compound	symmetry	system	functional	remark	result	experiment
GeNa2O5Ti	P4/nmm	substitutional Sb on the Ge site, 1 in 4	r²SCAN	-	cell length a 6.740 angstrom; lattice constant c 5.172 angstrom; doped-site bond distance d_avg, averaged over the 4 nearest neighbours 1.963 angstrom; change in average atomic volume 3.619 %	-
F7K3Ni2	I4/mmm	-	r²SCAN	not the ground state	largest atomic spin magnetic moment 1.772 μB	-
(1 1 0) Al5CoNi2Ru2 surface	P4mm	8.3 Å film	HSEsol	-	D(E) averaged from about 0.2 eV below to about 0.2 eV above E_F 0.283 states/eV per atom	-
CdCu2S2SiTe2	C2	substitutional Bi on the Te site, 1 in 8	HSE	doubtful: it includes the strain energy of another functional's geometry	ΔE_sub 1.83 eV	-
(1 0 0) FrNa2S4Sb surface	I-42m	3.7 Å film	GGA-PBEsol	-	surface formation energy 0.26 J m⁻²	-
(1 0 0) Au2PdZn6 surface	C2/m	4.2 Å film	GGA-PBEsol	-	D(E) averaged from about 0.2 eV below to about 0.2 eV above E_F 0.412 states/eV per atom	-
Ru3Ni2Al5	P2/m	-	GGA-PBEsol	-	cell length a 6.462 angstrom; b lattice parameter 3.019 angstrom; lattice constant c 6.486 angstrom; β angle of the conventional unit cell 90.45 deg	-
(0 1 0) Cd5S2Se2Te surface	Cm	6.4 Å film	SCAN+rVV10	-	ionization potential 5.88 eV	-
cesium manganese tribromide (CsMnBr3)	P63/mmc	-	SOGGA	not the ground state	largest atomic spin magnetic moment 4.366 μB	ordered moment = 3.3 μB (for Mn, extrapolated to 0 K, by neutron scattering)
MgZr2Au3	P4/mmm	-	vdW-DF3-opt2	doubtful: it includes the strain energy of another functional's geometry	heat of formation -0.57 eV per atom	-
(11-20) AuNi2Sn4 surface	R-3m	6.3 Å film	GGA-PBEsol	-	D(E) averaged from about 0.2 eV below to about 0.2 eV above E_F 0.594 states/eV per atom	-
BaLa2Se3	P-3m1	-	r²SCAN	-	cell length a 4.407 angstrom; lattice constant c 10.97 angstrom	-